formula  space group  system  method  remark  result  expt.
YGa7N8  #65  -  GGA-PBEsol  -  cell volume per atom 10.1 Å^3/atom  -
Pt2GeSi  #31  -0.5% biaxial strain in the (010) plane  SevenNet-l3i5 (machine-learned potential)  -  energy relative to the unstrained structure 0.259 meV/atom; ⟨σ∥⟩ (tension positive) -0.537 GPa  -
RuSi2  #225  -  optB88-vdW  -  electronic density of states near the Fermi level (within about 0.2 eV) 0.777 states/eV per atom; average band velocity magnitude at EF 5.346 10⁵ m/s  -
ilmenite-type ZnSnO3  #148  -  GGA-PBEsol  -  ρ_calc 6.729 g/cm3; mean nearest-neighbour (NN) spacing 2.033 angstrom; cell length a 5.315 angstrom; length of lattice vector c 14.04 angstrom; min. NN distance for Sn 2.049 angstrom  a = 5.284, c = 14.091 Å (powder, X-ray diffraction)
half-Heusler YNiBi  -  -  r²SCAN  -  calculated electronic band gap 0.31 eV  -
wurtzite InN  P63mc  -  PET-OMAD-S (machine-learned potential)  -  softest optical mode frequency at q = 0 (negative if unstable) 79.20 cm^-1  -
Hg2ZnTe3  #5  +2% biaxial strain in the (100) plane, other dimensions held  PET-OMat-S (machine-learned potential)  -  energy relative to the unstrained structure 2.440 meV/atom; ⟨σ∥⟩ (tension positive) 0.572 GPa  -
PbSiGe2  #156  -0.8% biaxial strain in the (0001) plane  PET-OMAD-S (machine-learned potential)  -  cell volume per atom 25.8 Å^3/atom  -
MgZnRh4O8  #216  -  TPSS  -  calculated smallest direct gap 1.074 eV  -
K2CdSe2O6  R-3m  +1% biaxial strain in the (0001) plane, other dimensions held  GGA-PBEsol  -  energy relative to the unstrained structure 1.500 meV/atom; ⟨σ∥⟩ (tension positive) 1.439 GPa  -
KCoSn3O8  #8  -  PBE+U  -  magnetic moment 0.00 μB/atom  -
NiPd  #164  -  GGA-PBE  -  electronic density of states near the Fermi level (within about 0.2 eV) 1.922 states/eV per atom; average band velocity magnitude at EF 2.073 10⁵ m/s; spin polarization near EF -74.39 %; maximum local spin moment 0.829 μ_B  -
rutile-type CaBr2  -  -1% uniaxial strain along [110]  GGA-PBEsol  without LO-TO splitting  maximum zone-center phonon frequency (no LO-TO splitting) 208 cm^-1  -
PtNi4  #166  +2% biaxial strain in the (0001) plane  GGA-PBE  -  cell length a 2.666 angstrom; length of lattice vector c 30.42 angstrom; ρ_calc 11.44 g/cm3; mean nearest-neighbour (NN) spacing 2.505 angstrom; shortest center-to-vertex distance in the Pt coordination polyhedron 2.659 angstrom; maximum first-shell bond length around platinum 2.666 angstrom  -
AgNO2  Imm2  +1.2% uniaxial strain along [100]  PET-MAD-S 1.6+D3(BJ) (machine-learned potential)  -  cell volume per atom 13.1 Å^3/atom  unstrained AgNO2 (Imm2): volume 14.10 Å³/atom (diffraction)
NbAg  #51  -  r²SCAN  -  cell length a 4.750 angstrom; b-axis length 2.752 angstrom; length of lattice vector c 5.308 angstrom; ρ_calc 9.613 g/cm3; mean nearest-neighbour (NN) spacing 2.752 angstrom; min. NN distance for Ag 2.752 angstrom  -
Bi3Te2O  #164  -  PBE+D3(BJ)  -  cell volume per atom 27.7 Å^3/atom  -
Y3ScO6  #148  -  HSE  -  calculated smallest direct gap 6.200 eV  -
HfZrS4  #12  -1% biaxial strain in the (100) plane  PET-OMat-S+D3(BJ) (machine-learned potential)  -  energy relative to the unstrained structure 2.176 meV/atom; ⟨σ∥⟩ (tension positive) -1.645 GPa  -
MnO  #119  -1.5% biaxial strain in the (001) plane  PBE+U  -  magnetic moment 0.00 μB/atom  -
BaMnGa4O8  #44  -  PBE+U  -  maximum local spin moment 4.660 μ_B  -
MoReTe4  P-6m2  at 3 GPa  GGA-PBEsol  -  spin polarization near EF 19.30 %; maximum local spin moment 0.390 μ_B  -
Ba3HfZr2O9  #65  -  GGA-PBEsol  -  electron effective mass 0.47 mₑ  -
In7AlP7As  #6  +1.5% biaxial strain in the (001) plane  r²SCAN  -  electron effective mass 0.08 mₑ  -